formula & symmetry & case & experiment & theory & remark & result \\
\hline
SrNi$_2$P$_2$ & I4/mmm, No. 139 & - & SrNi2P2 (Immm): band gap = 0 eV (a metal, no gap) & hybrid DFT (HSE06) & - & calculated band gap E$_g$ 0.00 eV \\
Hf$_6$CN & P$\bar{3}$1c, No. 163 & - & - & SevenNet-0 (machine-learned potential) & - & shear modulus (VRH average) 39.98 GPa; Young's modulus (Voigt–Reuss–Hill average) 110.1 GPa; elastic stiffness c11 198.0 GPa; elastic stiffness c12 118.7 GPa; elastic stiffness c13 127.1 GPa; elastic stiffness c33 205.0 GPa \\
CaNi3Sb2 & C2/m & (100) surface, 14.2 Å film & - & hybrid DFT (HSE06) & - & average DOS within approximately ±0.2 eV of the Fermi level 0.450 states/eV per atom \\
Ga$_2$AlAs$_3$ & Cc, No. 9 & (010) slab, 3.5 Å film & - & r2SCAN+D3(BJ)+SOC & doubtful: it includes the strain energy of another functional's geometry & γ$_{surf}$ 0.65 J/m^2 \\
Sc$_6$ZnBi$_2$ & P$\bar{6}$2m, No. 189 & - & - & DFT-PBEsol & - & bulk modulus K 72 GPa \\
xifengite (Fe$_5$Si$_3$) & - & niobium replacing iron (8-fold site), 1 in 20 & - & DFT (r2SCAN) & - & average DOS within approximately ±0.4 eV of the Fermi level 0.668 states/eV per atom; spin polarization near the Fermi level -53.81 %; total spin magnetic moment of the cell 37.07 μB; largest local magnetic moment (spin contribution) 2.470 μB \\
Fe2Co19Pd9 & P321 & far pair & - & DFT-PBEsol & - & average DOS within approximately ±0.4 eV of the Fermi level 0.986 states/eV per atom; spin polarization near the Fermi level -59.64 %; total spin magnetic moment of the cell 40.65 μB; largest local magnetic moment (spin contribution) 2.927 μB; E(pair) − E(isolated defects) 0.030 eV \\
Ba$_5$Zn$_4$Ga & P4/mmm, No. 123 & - & - & r2SCAN+SOC & doubtful: it includes the strain energy of another functional's geometry & formation enthalpy -0.20 eV atom⁻¹ \\